Computed values

Within LDA, As2 Ba1 Cu2 [I4/mmm] is found to have a calculated E_gap of 0.0 eV.
Within HSE06@PBE, Mg1 O2 Zn1 [P-4m2] is found to have a calculated E_gap of 3.7 eV. Measurements on Mg0.5Zn0.5O (alloy) find a band gap of 4.5 eV (film, metastable solid solution).
zircon-type scandium orthophosphate [I41/amd] was studied in r²SCAN, where its calculated E_gap equals 5.1 eV. As measured, it has a band gap of 7.2 eV.
Cr2 In1 [I4/mmm] was studied in r²SCAN, where its calculated E_gap equals 0.0 eV.
Within LDA, a 2D sheet of antimony tritelluride [R-3m] (N = 2 layers) is found to have a calculated E_gap of 0.4 eV. In experiments on bulk Sb2Te3 (tetradymite, R-3m), the band gap is 0.3 eV (298 K).
cubic aluminum arsenide(110) surface (t_film = 10.1 Å) was studied in r²SCAN, where its calculated E_gap equals 1.2 eV. When bulk AlAs (F-43m) is measured, the band gap is 2.15 eV (300 K).
Ge1 O8 Si1 Sn2 [I-4] was studied in HSE06@PBE, where its calculated E_gap equals 3.0 eV.
γ-cuprous chloride(110) surface (t_film = 5.6 Å) was studied in PBEsol, where its calculated E_gap equals 1.4 eV. In experiments on bulk CuCl (γ, F-43m), the band gap is 3.39 eV.
Within HSE06@PBE, Al1 Ga1 N2(100) surface [Pmn21] (t_film = 6.3 Å) is found to have a calculated E_gap of 3.6 eV.
Within HSE06, 2H-WSSe is found to have a calculated E_gap of 1.3 eV. Experimentally, WSSe (P3m1) has an optical gap of 1.89 eV (film, 1 layer, 4 K, reflectance contrast and photoluminescence).
The (001) surface of FeSi-type RuSi [P213] (7.0 Å film) was studied in HSEsol, where its calculated E_gap equals 0.0 eV. When bulk RuSi (P213) is measured, the band gap is 0.31 eV (activated resistivity).
Within PBE, Cd1 Hg4 Se5(100) surface [I-4m2] (t_film = 8.9 Å) is found to have a calculated E_gap of 0.6 eV.
Within PBEsol, Fe4Co [C2/c] is found to have a calculated E_gap of 0.0 eV.
lead(II) sulfite(010) surface [P21/m] (t_film = 10.6 Å) was studied in HSE06@PBE, where its calculated E_gap equals 4.2 eV.
Within PBE, ditantalum nitride(10-10) surface [P-3m1] (t_film = 8.1 Å) is found to have a calculated E_gap of 0.0 eV. Experiment gives bulk Ta2N (phase not stated) a band gap of 0 eV (metallic, no gap).
A 2D sheet of CdI2-type ferrous bromide (layer number N = 1) was studied in r2SCAN+rVV10, where its calculated E_gap equals 0.0 eV.
rock salt lead(II) selenide(001) surface (t_film = 9.3 Å) was studied in HSE06, where its calculated E_gap equals 1.2 eV. Measurements on bulk PbSe (halite, Fm-3m) find a band gap of 0.27 eV.
strontium magnesium tungstate [I4/m] was studied in HSE06@PBE, where its calculated E_gap equals 4.8 eV. In the lab, it shows an optical gap of 3.6 eV (at room temperature, from the onset of optical absorption).
Within r2SCAN+rVV10, a (10-10) film of Ta2NbP3 (about 10 Å thick ({11-20} on the underlying hexagonal axes), with Zr for the outermost Ta) is found to have a calculated E_gap of 0.0 eV.
Be2 Se3 Te1 Zn2 [Pmm2] was studied in PBE0@PBE, where its calculated E_gap equals 3.1 eV.
Within PBEsol, Mg5 S4 Te1(100) surface [I-4m2] (t_film = 4.1 Å) is found to have a calculated E_gap of 1.2 eV.
TaNbN2Br2 [P3m1] was studied in PBE, where its calculated E_gap equals 0.0 eV.
Ge1 N4 Si2 [P21/m] was studied in HSE06@PBE, where its calculated E_gap equals 5.4 eV.
Within PBE0@PBE, Ga2BAl3N6 [P31m] is found to have a calculated E_gap of 5.4 eV.